{"formula": "BeAl2O4", "sg": "Pnma", "xc": "r2SCAN", "calculated least direct gap [eV]": 7.35, "lab value": "band gap = 9.0 eV (single crystal, 300 K, estimate from VUV reflection and luminescence excitation spectra)"}
{"formula": "(BrCl)2(BrF3)", "sg": "P1", "xc": "HSE06", "calculated least direct gap [eV]": 3.16}